DFT results

Task: estimate the DFT (PBE) result for a 2D form of ordered Sb2S1.5Se1.5 (remark: doubtful).
Answer: ionization potential (IP) 5.56 eV

Q: What does bond-order (force field) give for wurtzite CdSe in P63mc (-1.6% biaxial strain in the (11-20) plane)?
A: The mean atomic volume is 27.2 A^3/atom.
In experiments on unstrained CdSe (P63mc), the volume is 28.05 Å³/atom (diffraction).

Q: What does DFT (PBEsol) give for NbHfGa6 in C2/m, No. 12 (in the unit cell of NbVGa6)?
A: The mean nearest-neighbour (NN) spacing is 2.635 angstrom and the mean Hf-site bond distance (CN = 12) is 2.790 angstrom.

Task: estimate the DFT-LDA result for cubic SrVO3 in Pm-3m (spins ferromagnetic).
Answer: formation enthalpy -3.16 eV/atom

Task: estimate the DFT (PBEsol) result for PtPd2NiSi4 in P4mm (-3.6% biaxial strain in the (001) plane, other dimensions held).
Answer: E(ε) − E(0) 47.90 meV per atom and mean in-plane normal stress in the tension-positive convention -17.18 GPa

Task: estimate the r2SCAN meta-GGA result for monoclinic InGaO3 in C2/m (-1.5% uniaxial strain along [010]).
Answer: calculated smallest valence-to-conduction band gap at the same k-point 2.486 eV
In the lab, unstrained InGaO3 (β-Ga2O3 type, C2/m) shows a band gap of 3.3 eV (approximate).

Q: What does SevenNet-0 (machine-learned potential) give for YGaSc2In2N6 in C2 (at 2 GPa)?
A: The mean atomic volume is 12.3 A^3/atom.

Task: estimate the DFT (PBEsol) result for tetragonal diplatinum silicide (biaxially strained by +2.4% in the (110) plane).
Answer: electronic density of states near the Fermi level (within about 0.2 eV) 0.252 states/eV per atom, ⟨vF⟩ 10.58 10⁵ m/s, E(ε) − E(0) 23.78 meV per atom and mean in-plane normal stress in the tension-positive convention 9.992 GPa